Calculated properties

[PBEsol] tantalum monosulfide (TaS) in I41md, tetragonal: volume = 15 Å³/atom
[PBEsol+U] cubic BaMoO3, (001) biaxial strain, ε = +3.6%: volume = 14 Å³/atom
[PBEsol] NaRhF6 in R-3, rhombohedral: formation energy = -1.8 eV/atom
[r2SCAN+D3(BJ)] Pt2ZrTiS4Se4 in C2/m, monoclinic: density = 6.400 g/cm³, mean distance to the nearest neighbour = 2.471 Å, lattice constant a = 11.68 Å, lattice constant b = 7.234 Å, lattice constant c = 8.279 Å, β of the conventional cell = 133.8 °
[TM] TaTiMoP3 in R3: formation energy = -1.0 eV/atom
[optB86b-vdW+U] GdScO2 in R-3m, rhombohedral, at 4 gigapascals: volume = 17 Å³/atom
[PET-OMAD-S+D3(BJ) (machine-learned potential)] Ag2GaBTe3Se in P1, triclinic: volume = 24 Å³/atom
[HSE12s] niobium monoxide (NbO) in Pm-3m, cubic, uniaxial [111] strain of +0.5%: density of states within about 0.2 eV of the Fermi level = 0.215 states/eV per atom, energy relative to the unstrained cell = 0.346 meV/atom, uniaxial stress, positive in tension = 1.853 GPa
[r2SCAN] Nb3Ru in P4/mmm: density of states within about 0.2 eV of the Fermi level = 0.609 states/eV per atom, mean Fermi velocity = 4.768 10⁵ m/s, shear modulus (Hill average) = 74.02 GPa, Young's modulus (Hill average) = 199.2 GPa, elastic constant C11 = 319.7 GPa, elastic constant C12 = 192.1 GPa
[PET-MAD-S 1.6 (machine-learned potential)] Ag2Cu2TiTe4 in I-42m, +0.75% biaxial strain in the (001) plane: volume = 27 Å³/atom
[LDA] potassium tetrachloropalladate (K2PdCl4) in P4/mmm, tetragonal: volume = 26 Å³/atom [experiment: volume = 28.77 Å³/atom (diffraction)]
[PBEsol] BaLa3Pd in I4mm, tetragonal: density of states within about 0.2 eV of the Fermi level = 1.983 states/eV per atom, Drude plasma energy (mean over directions) = 2.368 eV, Drude plasma energy (in the basal plane) = 2.436 eV, Drude plasma energy (along c) = 2.227 eV, resistivity times mean free path, ρλ (mean over directions) = 19.25 10⁻¹⁶ Ω m², resistivity times mean free path, ρλ (in the basal plane) = 18.08 10⁻¹⁶ Ω m²
[PET-MAD-S 1.6 (machine-learned potential)] ScPd5Si in P4/mmm, tetragonal: lowest optical phonon at the zone centre (negative if imaginary) = 85.26 cm⁻¹
[PET-OMAD-S (machine-learned potential)] HgIn2Se2 in R-3m (remark: doubtful: it relaxed to a cell whose proportions differ from the given one's by over 8%): bulk modulus = 16 GPa
[r2SCAN] CaSb2S3O in Cm: lowest optical phonon at the zone centre (negative if imaginary) = -92.84 cm⁻¹, mean electronic relative permittivity = 6.055, long-wavelength refractive index (mean over directions) = 2.461
[HSE06] barium fluorosilicate (BaSiF6) in R-3m, rhombohedral: volume = 13 Å³/atom [experiment: volume = 13.08 Å³/atom (diffraction)]
[r2SCAN] magnesium tantalate (MgTa2O6) in C2/m, monoclinic (remark: doubtful): electron effective mass = 1.64 m_e
[r2SCAN] L12 titanium trialuminide in Pm-3m, cubic, shear strain of +3% between the [110] and [001] directions: mean distance to the nearest neighbour = 2.767 Å, shortest distance from Al to its first shell of neighbours = 2.767 Å, longest distance from Al to its first shell of neighbours = 2.827 Å
[PBEsol] CdBe2S2Se in Imm2, orthorhombic: static dielectric constant = 9
[r2SCAN+rVV10] CaPd2SiAs in I4mm, tetragonal: density of states within about 0.2 eV of the Fermi level = 0.457 states/eV per atom
[PBEsol] La6Sb3Se2S in C2/m, monoclinic, uniaxial [010] strain of +1.5% (remark: without LO-TO splitting): highest zone-center phonon = 199 cm-1
[r2SCAN] NiSiGe in F-43m, cubic, using the NiAlGe cell parameters: mean distance to the nearest neighbour = 2.421 Å, mean distance from the Si site to its 4 nearest neighbours = 2.421 Å
[HSE06] NiAl in P3m1: density of states within about 0.2 eV of the Fermi level = 0.402 states/eV per atom
[r2SCAN+D3(BJ)] ordered In1.5Al0.5S3 in Cm, monoclinic, at 2 gigapascals: lowest optical phonon at the zone centre (negative if imaginary) = -28.48 cm⁻¹
[PBEsol] Mg2HgGe in Fm-3m, cubic: bulk modulus = 61 GPa
[r2SCAN] Ru2Ni in I4/mmm, tetragonal, using the Ru2Pt cell parameters: resistivity at 300 K = 15 μΩ cm
[HSE06] BaB2PbO6 in R-3, rhombohedral, (10-10) biaxial strain, ε = +1%: calculated smallest direct gap = 4.022 eV
[v2-sregTM] Rh8CoNi in P2/m, monoclinic: magnetic moment = 0.3 μB/atom
[PBEsol] In4NAs2P in P3m1: volume = 24 Å³/atom
[r2SCAN] MgAuP in P4/nmm, tetragonal: formation energy = -0.3 eV/atom
[MACE-MPA-0 (machine-learned potential)] ordered Zn0.2Hg0.8Se in I-4, tetragonal: bulk modulus = 42 GPa
[HSE06] YPb2SbO6 in C2/m, monoclinic: calculated band gap = 3.4 eV